Simulation summary

Fe4N3 [I4/mmm] (spins ferromagnetic) was studied in PBEsol, where its unit cell dimension a equals 3.927 Å, its length of lattice vector c equals 7.731 Å, its volumetric mass density equals 7.393 g cm⁻³ and its mean nearest-neighbour (NN) spacing equals 1.946 Å. Within r²SCAN, CuLa4O7 [#12] (P = 20 GPa) is found to have a unit cell dimension a of 12.98 Å, a lattice constant b of 3.928 Å, a length of lattice vector c of 8.718 Å, a volumetric mass density of 7.547 g cm⁻³, a mean nearest-neighbour (NN) spacing of 2.135 Å and a min. La–1NN distance of 2.211 Å. Within PBEsol, Cd5FeY [#123] (+1.6% biaxial strain parallel to (110)) (remark: not the ground state) is found to have a unit cell dimension a of 4.628 Å, a length of lattice vector c of 7.120 Å, a volumetric mass density of 7.699 g cm⁻³, a mean nearest-neighbour (NN) spacing of 2.842 Å, a min. Cd–1NN distance of 2.721 Å and a longest Cd–X distance (X = first-shell neighbor) of 3.325 Å. RhCu7 [P-6m2] (at 5 GPa) was studied in r²SCAN, where its unit cell dimension a equals 4.025 Å, its length of lattice vector c equals 7.201 Å, its volumetric mass density equals 9.001 g cm⁻³, its mean nearest-neighbour (NN) spacing equals 2.336 Å, its min. Cu–1NN distance equals 2.324 Å and its longest Cu–X distance (X = first-shell neighbor) equals 2.630 Å. SrInSn4 [Immm] was studied in r²SCAN, where its unit cell dimension a equals 4.552 Å, its lattice constant b equals 7.170 Å, its length of lattice vector c equals 10.85 Å, its volumetric mass density equals 6.351 g cm⁻³ and its mean nearest-neighbour (NN) spacing equals 3.111 Å. Within PBEsol, Ni7Cr [#225] is found to have a unit cell dimension a of 6.967 Å, a volumetric mass density of 9.093 g cm⁻³ and a mean nearest-neighbour (NN) spacing of 2.463 Å. Within PBEsol, AlCoFe2C [#123] (P = 6 GPa) is found to have a unit cell dimension a of 3.671 Å, a length of lattice vector c of 3.660 Å, a volumetric mass density of 7.055 g cm⁻³, a mean nearest-neighbour (NN) spacing of 1.985 Å, a min. Al–1NN distance of 2.592 Å and a longest Al–X distance (X = first-shell neighbor) of 2.596 Å. GaCo2Ir2Mn2Si [#115] (+0.75% biaxial strain parallel to (001)) was studied in PBEsol, where its unit cell dimension a equals 4.135 Å, its length of lattice vector c equals 5.792 Å, its volumetric mass density equals 11.90 g cm⁻³, its mean nearest-neighbour (NN) spacing equals 2.505 Å, its min. Mn–1NN distance equals 2.486 Å and its longest Mn–X distance (X = first-shell neighbor) equals 2.563 Å. Within r²SCAN, Ag4CuNiSn2 [Pm] is found to have a unit cell dimension a of 5.235 Å, a lattice constant b of 4.525 Å, a length of lattice vector c of 5.783 Å, a volumetric mass density of 9.610 g cm⁻³, a mean nearest-neighbour (NN) spacing of 2.692 Å and a β angle of the conventional unit cell of 93.77 °. ZnPd6Cr [#123] (parallel magnetic moments) was studied in PBEsol, where its unit cell dimension a equals 3.835 Å, its length of lattice vector c equals 7.672 Å, its volumetric mass density equals 11.12 g cm⁻³ and its mean nearest-neighbour (NN) spacing equals 2.695 Å. Within r²SCAN, MoWY2Ge2C [#8] is found to have a unit cell dimension a of 11.07 Å, a lattice constant b of 3.857 Å, a length of lattice vector c of 7.162 Å, a volumetric mass density of 8.054 g cm⁻³, a mean nearest-neighbour (NN) spacing of 2.343 Å and a β angle of the conventional unit cell of 124.0 °. HfSc2Ba3O9 [#164] (-1% biaxial strain parallel to (0001)) was studied in r²SCAN, where its unit cell dimension a equals 5.851 Å, its length of lattice vector c equals 7.314 Å, its volumetric mass density equals 6.314 g cm⁻³, its mean nearest-neighbour (NN) spacing equals 2.243 Å, its min. Sc–1NN distance equals 2.090 Å and its longest Sc–X distance (X = first-shell neighbor) equals 2.099 Å. Within r²SCAN, Sn3Ge7 [#119] is found to have a unit cell dimension a of 4.198 Å, a length of lattice vector c of 29.93 Å, a volumetric mass density of 5.444 g cm⁻³ and a mean nearest-neighbour (NN) spacing of 2.556 Å. C2H7NS [#9] (P = 4.5 GPa) was studied in HSE06+D3, where its unit cell dimension a equals 4.936 Å, its volumetric mass density equals 1.506 g cm⁻³, its mean nearest-neighbour (NN) spacing equals 1.137 Å, its min. C–1NN distance equals 1.088 Å, its longest C–X distance (X = first-shell neighbor) equals 1.092 Å and its ΔV/V_0 equals -17.64 %. In experiments on C2H7NS (Cc), a = 5.187, b = 9.311, c = 8.847 Å (193 K, X-ray diffraction, on the paper's own axes). Within r²SCAN, Al4Au3IrTa4 [#38] (P = 10 GPa) is found to have a unit cell dimension a of 8.013 Å, a lattice constant b of 5.219 Å, a length of lattice vector c of 8.886 Å, a volumetric mass density of 14.43 g cm⁻³, a mean nearest-neighbour (NN) spacing of 2.612 Å and an average first-shell bond length around the Au site of 2.720 Å. Within r²SCAN, ZnHf8 [#139] is found to have a unit cell dimension a of 9.419 Å, a length of lattice vector c of 4.319 Å, a volumetric mass density of 12.94 g cm⁻³, a mean nearest-neighbour (NN) spacing of 3.094 Å, a min. Zn–1NN distance of 3.091 Å and a longest Zn–X distance (X = first-shell neighbor) of 3.140 Å.